{"formula": "Ta10Si6C", "sg": "P-31m", "xc": "PET-OMat-S (machine-learned potential)", "shear modulus (VRH average) [GPa]": 116.5, "isotropic Young's modulus in the Voigt–Reuss–Hill (VRH) scheme [GPa]": 294.8, "C11 [GPa]": 386.6, "C12 [GPa]": 140.2, "C13 [GPa]": 127.2, "C33 [GPa]": 330.7}
{"formula": "Y4IrTe3", "sg": "Cmmm", "xc": "r2SCAN", "electronic density of states near the Fermi level (within about 0.2 eV) [states/eV per atom]": 0.664}
{"formula": "TiPt", "sg": "Pnma", "xc": "HSE06", "electronic density of states near the Fermi level (within about 0.4 eV) [states/eV per atom]": 0.419}
{"formula": "SnHgCu2STe3", "sg": "Cm", "case": "under uniaxial strain of +1% in the [010] direction", "xc": "r2SCAN", "first-shell Hg bond distance (max.) [Å]": 2.840, "mean strain normal to the load axis [%]": -0.300}
{"formula": "SnMgS2", "sg": "Pmmm", "xc": "LDA", "electronic density of states near the Fermi level (within about 0.4 eV) [states/eV per atom]": 0.070}
{"formula": "Ni7W", "sg": "P-6m2", "case": "under uniaxial strain of +1.5% in the [1-100] direction", "xc": "r2SCAN", "a [Å]": 5.061, "lattice parameter c [Å]": 4.052, "density [g/cm³]": 11.10, "mean nearest-neighbor separation [Å]": 2.472, "minimum distance from Ni to its nearest neighbors [Å]": 2.447, "first-shell Ni bond distance (max.) [Å]": 2.579}
{"formula": "CsHg2TlTe4", "sg": "I222", "xc": "TM", "average electron effective mass [mₑ]": 0.29}
{"formula": "Co3Si", "sg": "Pmmn", "xc": "r2SCAN", "electronic density of states near the Fermi level (within about 0.2 eV) [states/eV per atom]": 0.982, "near-EF spin polarization [%]": -62.98, "maximum atom-resolved spin moment [μ_B]": 1.463, "ΔE (vs. P63/mmc phase) [meV atom⁻¹]": -16.28}
{"formula": "La6SbBi5", "sg": "C2/m", "case": "-0.75% uniaxial strain along [100]", "xc": "vdW-DF", "electronic density of states near the Fermi level (within about 0.4 eV) [states/eV per atom]": 0.193}
{"formula": "ZnPd4Sr2Ge3", "sg": "P-4m2", "xc": "HSE06", "incompressibility [GPa]": 88}
{"formula": "WOBr4", "sg": "I4", "case": "-2.25% biaxial strain in the (001) plane", "xc": "rev-vdW-DF2", "average electron effective mass [mₑ]": 0.81}
{"formula": "Re2Nb2S7Te", "sg": "Pm", "case": "[010] axis strained by +1.5%, remaining dimensions unchanged", "xc": "rVV10", "remark": "doubtful: the gap is so narrow that the bands may be inverted", "directionally averaged hole effective mass (harmonic mean) [mₑ]": 1.014}
{"formula": "SnS2", "sg": "P2_1/c", "lab value": "SnS2 (CdI2 type, P-3m1): smallest direct gap 2.88 eV (single crystal, forbidden direct transitions, optical absorption)", "xc": "LDA", "computed Eg (direct) [eV]": 1.842}
{"formula": "Mn4PbSe2Te3", "sg": "I-4m2", "xc": "PBEsol", "magnetic moment per atom [μB/atom]": 1.94}
{"formula": "TiSc4Se3", "sg": "Cmmm", "xc": "PET-OMat-S (machine-learned potential)", "remark": "not the ground state", "softest optical mode frequency at q = 0 (negative if unstable) [cm-1]": 44.17}
{"formula": "PtCoNi14", "sg": "Amm2", "xc": "r2SCAN", "formation energy per atom [eV/atom]": 0.00}
{"formula": "CH3Cl", "sg": "P2_1/c", "xc": "PET-OMat-S+D3(BJ) (machine-learned potential)", "cell volume per atom [Å³/atom]": 12.8}
{"formula": "Zn6NAsBi2", "sg": "Fm-3m", "xc": "vdW-DF-C09", "remark": "doubtful: it includes the strain energy of another functional's geometry", "formation energy per atom [eV/atom]": 0.21}
{"formula": "Y6NbSe12", "sg": "R-3", "case": "-3% biaxial strain in the (0001) plane", "xc": "MVS", "electronic density of states near the Fermi level (within about 0.4 eV) [states/eV per atom]": 0.436}
{"formula": "Co2Fe5Ge", "sg": "I4/mmm", "xc": "SevenNet-0 (machine-learned potential)", "C11 [GPa]": 123.4, "C12 [GPa]": 164.3, "C13 [GPa]": 95.39, "C33 [GPa]": 187.3, "C44 [GPa]": 106.8}
{"formula": "Al2SiSe", "sg": "R-3m", "xc": "PBEsol", "cell volume per atom [Å³/atom]": 18.2}
{"formula": "ZrPt4Au4", "sg": "I4/mmm", "xc": "PET-OMat-S (machine-learned potential)", "cell volume per atom [Å³/atom]": 17.0}
{"formula": "Mo2ZrO8", "sg": "P-3m1", "case": "at p = 4.5 GPa", "xc": "HSE06", "computed electronic band gap [eV]": 4.37}
{"formula": "ZnGa2GeO6", "sg": "R3", "xc": "PBEsol", "density [g/cm³]": 6.319, "mean nearest-neighbor separation [Å]": 1.917, "a [Å]": 5.015, "lattice parameter c [Å]": 13.52, "mean bond length between the Ga site and its 6 nearest neighbours [Å]": 2.007}
{"formula": "scheelite-type ScVO4", "sg": "I41/a", "case": "+0.5% biaxial strain in the (001) plane", "lab value": "unstrained ScVO4 (I41/amd): optical gap 3.49 eV (77 K, lowest band of the luminescence excitation spectrum)", "xc": "PBEsol", "computed Eg (direct) [eV]": 2.371}
{"formula": "Al2Ga3Ti3", "sg": "Pmmm", "xc": "rev-vdW-DF2", "electronic density of states near the Fermi level (within about 0.2 eV) [states/eV per atom]": 0.551}
{"formula": "CI2Se4", "sg": "Pna2_1", "case": "constrained to the CBr2Se4 lattice", "xc": "HSE06+D3", "computed Eg (direct) [eV]": 2.346}
{"formula": "Mo2Y2O7 pyrochlore", "xc": "PBEsol+DMFT", "maximum dynamically screened moment of a d shell in the paramagnetic state [μ_B]": 1.683, "maximum equal-time d-shell moment [μ_B]": 2.150, "QP mass enhancement": 4.327}
{"formula": "Cu2Gd", "sg": "Imma", "case": "biaxially strained by +1.5% in the (001) plane", "xc": "PBEsol", "first-shell Cu bond distance (max.) [Å]": 3.141, "out-of-plane strain normal to (001) [%]": -1.652}
{"formula": "Ir2CoMoV2Si3", "sg": "Amm2", "xc": "MACE-MPA-0 (machine-learned potential)", "formation energy per atom [eV/atom]": -0.58}
{"formula": "IrAgCuBr6", "sg": "R3", "xc": "HSE06+D3(BJ)", "magnetic moment per atom [μB/atom]": 0.11}
{"formula": "YAlGeO5", "sg": "Pbam", "xc": "B1WC", "computed Eg (direct) [eV]": 5.617}